{"formula": "rhombohedral Ni2PtCo2", "sg": "R3m", "case": "+2.4% biaxial strain in the (0001) plane", "xc": "PBEsol", "cell parameter a [Å]": 2.624, "c lattice constant [Å]": 30.17, "calculated density [g/cm³]": 11.91, "⟨dNN⟩ [Å]": 2.470, "minimum first-shell coordination distance d_min of Pt [Å]": 2.622, "distance from Pt to its farthest first-shell neighbor [Å]": 2.645}
{"formula": "InGa2YN4", "sg": "P-42m", "xc": "PBE", "mean atomic volume [Å³ per atom]": 14.5}
{"formula": "MgCd2HgTe4", "sg": "Pm", "case": "-2.25% uniaxial strain along [010]", "xc": "HSE06@PBE", "calculated band gap Eg [eV]": 1.36}
{"formula": "tetragonal ordered Sn0.25Si0.75", "sg": "P-4m2", "xc": "r²SCAN", "c33 [GPa]": 132.7, "c44 [GPa]": 62.81}
{"formula": "ellisite (Tl3AsS3)", "sg": "R3m", "xc": "rSCAN", "mean atomic volume [Å³ per atom]": 27.6, "lab value": "volume = 26.41 Å³/atom (diffraction)"}
{"formula": "rhombohedral ZnGeN2 (zinc germanium nitride)", "sg": "R3m", "xc": "PET-OMat-S (machine-learned potential)", "c44 [GPa]": 68.91, "Poisson's ratio νH in the Hill approximation": 0.268, "longitudinal sound speed in the polycrystalline material [km/s]": 6.531, "transverse sound velocity vt of the polycrystalline aggregate [km/s]": 3.679, "Debye temperature from elastic constants [K]": 533.0}
{"formula": "monoclinic GeSi2O6", "sg": "C2", "case": "+3% biaxial strain in the (001) plane, other dimensions held", "xc": "PBEsol", "⟨dNN⟩ [Å]": 1.640, "minimum first-shell coordination distance d_min of O [Å]": 1.624, "distance from O to its farthest first-shell neighbor [Å]": 1.743}
{"formula": "monoclinic SnBaN2C2S2Cl2", "sg": "Pm", "case": "-1.6% biaxial strain in the (001) plane", "xc": "HSE06@PBE", "remark": "doubtful: the step to a band edge, which was taken from another method's bands, may not hold here", "calculated min. direct gap [eV]": 3.666}
{"formula": "anti-K2NiF4-type Sr4Sb2O", "xc": "SevenNet-0 (machine-learned potential)", "formation energy per atom [eV/atom]": -1.59}
{"formula": "Mo4S3Se4Te", "sg": "P3m1", "xc": "optB88-vdW", "mean atomic volume [Å³ per atom]": 21.1}
{"formula": "SnGeSiN4", "sg": "Pm", "xc": "PET-OMAD-S+D3(BJ) (machine-learned potential)", "formation energy per atom [eV/atom]": -0.43}
{"formula": "cubic CsPbBr3", "sg": "Pm-3m", "xc": "vdW-DF-cx", "effective mass of electrons [m0]": 0.20}